DFT results

* Ba3 S7 Sn2 (space group No. 139): HSE calculated band gap 0.00 eV
* Ca1 In2 O6 Sn1 (space group No. 146), P = 3 GPa: HLE16 calculated minimum direct energy gap 3.042 eV
* O8 Se3 Te1 (space group No. 5): r²SCAN+D3(BJ)-ATM calculated band gap 3.21 eV
* CaV₂O₆ (calcium metavanadate) (space group No. 12), -3% biaxial strain parallel to (001): r²SCAN lattice parameter b 3.526 Å, c-axis length 7.311 Å, mass density 3.198 g/cc, average nearest-neighbor distance ⟨d_NN⟩ 1.767 Å, shortest O–neighbor distance in the first coordination shell 1.620 Å, first-shell O bond distance (max.) 2.028 Å [lab value: CaV2O6 (C2/m): a = 10.049, b = 3.671, c = 7.033 Å (powder XRD, on the paper's own axes)]